Benchmark for HgS (P3221)

### Lattice constant a
| source | value | notes |
|---|---|---|
| PBE | 4.466 Å | calculated |
| experiment | 4.149 Å | cinnabar, 298 K, X-ray diffraction |
| experiment | 4.16 Å | cinnabar type (B9) |
| experiment | 4.146 Å | cinnabar |
| experiment | 4.15 Å | cinnabar |

### Highest zone-center phonon (calculated without LO-TO splitting)
| source | value | notes |
|---|---|---|
| PET-OMat-S (machine-learned potential) | 334.9 cm⁻¹ | calculated |
| PBE | 337.1 cm⁻¹ | calculated |
| PET-OMAD-S (machine-learned potential) | 329 cm⁻¹ | calculated |
| experiment | 342 cm⁻¹ | Raman and infrared spectroscopy |
| experiment | 347.6 cm⁻¹ | cinnabar, powder, Raman spectroscopy |

### Lattice constant c
| source | value | notes |
|---|---|---|
| PBE | 9.763 Å | calculated |
| experiment | 9.495 Å | α, cinnabar |